- Zr5Sb3N [P63/mcm]: r2SCAN bulk modulus 129 GPa
- cubic RbKO [F-43m]: r2SCAN ρ 3.30 g cm⁻³, energy relative to competing phases 13 meV atom⁻¹, cohesive energy (E_coh) 2.58 eV/atom
- hexagonal Ni3Ga2Al [P-6m2]: r2SCAN magnetization M 0.0 Bohr magnetons per atom
- orthorhombic V2O5 [Pnma]: HSE06 ΔHf -2.3 eV/atom [observed: V2O5 (orthorhombic, Pmmn): formation enthalpy -1551 kJ/mol (298 K)]
- orthorhombic TiWB3 (111) [Cmcm]: r2SCAN surface energy σ 2.8 J/m^2
- rhombohedral Rb5AgP2 [R-3m]: r2SCAN calculated electronic band gap 1.1 eV
- rhombohedral TiVMoN3 (12-32) [R3]: r2SCAN surface energy σ 3.1 J/m^2
- tetragonal TaPd [P4/nmm]: r2SCAN ρ 14.56 g cm⁻³, energy relative to competing phases -10 meV atom⁻¹, cohesive energy (E_coh) 6.40 eV/atom, density of states at the Fermi energy 0.48 per eV per atom
- monoclinic Si4N5 [C2/m]: r2SCAN magnetization M 0.0 Bohr magnetons per atom
- rhombohedral Sr7O(AsO4)4 (01-12) [R-3m]: r2SCAN E_vac − E_VBM 7.1 eV
- hexagonal GaSe [P-6m2]: optB86b-vdW atomic volume 25 Å³/atom [observed: volume 24.14 Å³/atom (diffraction)]
- orthorhombic Ni3Si2 [Pnma]: r2SCAN magnetization M 0.0 Bohr magnetons per atom
- orthorhombic CsCuTe [Cmcm]: r²SCAN+rVV10 calculated electronic band gap 2.0 eV
- monoclinic Li3Zr2Ir4Te12 [P2/m]: r²SCAN+D4 ΔHf -0.7 eV/atom
- monoclinic IrBiSb (100) [P2_1/c]: RPBE RPBE ΔE_ads(*H) -0.37 eV
- GaIr2O6 [P42/mnm], no spin: r2SCAN ρ 9.78 g cm⁻³, cohesive energy (E_coh) 5.03 eV/atom, density of states at the Fermi energy 0.412 per eV per atom
- tetragonal NaBa2Sr2SiS4 [P-4]: r2SCAN ρ 3.56 g cm⁻³, energy relative to competing phases 46 meV atom⁻¹, cohesive energy (E_coh) 4.45 eV/atom
- FeAsSe [P21/c]: the study of doping limits (r²SCAN, against HSE06's band edges) n-type doping limit below the conduction band minimum 0.37 eV, p-type dopability limit above the valence band edge 0.73 eV
- tetragonal Cu4Ga4Si7P12S4 [P-4]: HSE06 ΔHf -0.4 eV/atom
- orthorhombic Al3PS3 [Pmn2_1]: HSE06 valence band complexity factor Nv*K* from HSE06 3.2, HSE06 hole effective mass along the lightest direction 0.46 m_0, HSE06 hole effective mass along the heaviest direction 42.62 m_0, HSE06 minimum direct VB1–VB2 splitting near the VBM 0.04 eV, assured hole Fermi surface complexity factor (HSE06) 3.2, assured valence-band density of states effective mass at the HSE06 level 2.79 m_0
- orthorhombic NiAlCrO4 [Imma]: r²SCAN+U min(E_non-FM) − EFM -46 meV per magnetic atom
- rhombohedral B2TeO6 [R-3]: r2SCAN atomic volume 12 Å³/atom
- orthorhombic ZnGa2SnN4 [Cmc2_1]: r2SCAN elastic shear modulus 90 GPa, tensile modulus 230 GPa
- hexagonal V3AuC2 [P6_3/mmc], nonmagnetic calculation: r2SCAN atomic volume 11 Å³/atom